[PET-OMat-S (machine-learned potential)] Ba2Pt5Pd5 in Cmmm, (001)-plane biaxial strain: -1.5%: average volume per atom = 19.4 Å³ per atom
[PBE] Mg3Zn3S5Se in P3m1, -0.75% uniaxial deformation along [11-20]: average volume per atom = 22.1 Å³ per atom
[PET-MAD-S 1.6 (machine-learned potential)] ordered Hf0.2Zr0.8N in R-3m, +1.5% uniaxial deformation along [0001]: average volume per atom = 12.1 Å³ per atom
[PBEsol] Mg4S3Te in P3m1: average volume per atom = 24.9 Å³ per atom
[PBEsol] PbHg3SeTe3 in P4/mmm, under 3 GPa: average volume per atom = 26.3 Å³ per atom
[PBE] Pd2BiSb in P-6m2: average volume per atom = 22.3 Å³ per atom
[PBEsol] HfSn2N4 in P21/m, under 5 GPa: average volume per atom = 15.0 Å³ per atom
[MACE-MPA-0+D3(BJ) (machine-learned potential)] InTe in R3m: average volume per atom = 35.2 Å³ per atom; vs expt.: InTe (Fm-3m): volume 29.22 Å³/atom (diffraction)
[r2SCAN] Zr4MoC5 in R-3m, +0.8% uniaxial strain along [0001]: average volume per atom = 12.5 Å³ per atom
[PET-OMat-S (machine-learned potential)] ordered In0.4Ga0.6As in R3m, (0001)-plane biaxial strain: -1%: average volume per atom = 25.8 Å³ per atom
[PET-OMat-S (machine-learned potential)] L10 CoPt in P4/mmm, under 1.5 GPa: average volume per atom = 13.3 Å³ per atom; vs expt.: CoPt (P4/mmm) at ambient pressure: volume 13.34 Å³/atom (diffraction)
[MACE-MPA-0 (machine-learned potential)] BaMgC2O6 in R-3m, started as R32: average volume per atom = 12.8 Å³ per atom; vs expt.: volume 12.21 Å³/atom (diffraction)
[MEAM (force field)] L10 FePd in P4/mmm: average volume per atom = 13.6 Å³ per atom
[r2SCAN] Ni3SO6 in R3 (remark: not the ground state): average volume per atom = 9.1 Å³ per atom
[PET-OMat-S (machine-learned potential)] SiSn in P63/mmc: average volume per atom = 23.3 Å³ per atom
[PET-OMat-S (machine-learned potential)] Ru4N in Pm-3m: average volume per atom = 12.7 Å³ per atom